Computed values

Task: estimate the EAM (force field) result for Ni3CuAl6 (No. 156).
Answer: cell volume per atom 15.8 Å^3/atom

Q: What does r2SCAN give for La4Au3Ga (No. 25)?
A: The cell volume per atom is 27.9 Å^3/atom.

Q: What does r2SCAN give for Mn2V2Se3S3 (No. 6)?
A: The cell volume per atom is 19.3 Å^3/atom.

Task: estimate the PBEsol result for MoAu4 (No. 12) (biaxially strained by -1% in the (010) plane).
Answer: cell volume per atom 16.6 Å^3/atom

Q: What does LDA give for TaS2 (No. 166)?
A: The cell volume per atom is 18.5 Å^3/atom.
When TaS2 (Fmm2) is measured, the volume is 35.06 Å³/atom (diffraction).

Q: What does PBEsol give for Ir3CuZn4 (No. 69) (remark: doubtful: it relaxed to a cell whose proportions differ from the given one's by over 8%)?
A: The cell volume per atom is 13.1 Å^3/atom.

Task: estimate the PET-OMat-S (machine-learned potential) result for CrAl2 (P6/mmm).
Answer: cell volume per atom 13.8 Å^3/atom

Q: What does PBEsol give for Ba2SrI6 (P-62m) (-0.8% uniaxial strain along [11-20])?
A: The cell volume per atom is 38.4 Å^3/atom.